{"compound": "hafnium tantalum titanium silicide HfTa₅Ti₄Si₆", "space_group": "Amm2, orthorhombic", "method": "r2SCAN meta-GGA", "near-Fermi-level density of states (DOS, window half-width ≈ 0.4 eV) [states/eV per atom]": 0.612}
{"compound": "Cr₆Cu₂CN", "space_group": "Fm3̄m, cubic", "method": "r2SCAN meta-GGA", "near-Fermi-level density of states (DOS, window half-width ≈ 0.2 eV) [states/eV per atom]": 1.267}
{"compound": "RbFePBr", "space_group": "Cc, monoclinic", "system": "[001] axis strained uniaxially by +1%", "method": "DFT (PBEsol)", "remark": "doubtful", "lattice parameter a [angstrom]": 7.293, "unit-cell parameter b [angstrom]": 11.79, "unit-cell parameter c [angstrom]": 5.290, "volumetric mass density [g/cc]": 3.951, "mean nearest-neighbor separation [angstrom]": 2.484, "distance from rubidium to the closest atom in its first coordination shell [angstrom]": 3.397}
{"compound": "bismuth-I", "measured": "volume 35.07 Å³/atom (78 K, diffraction)", "method": "r2SCAN meta-GGA", "mean atomic volume [Å³/atom]": 36.6}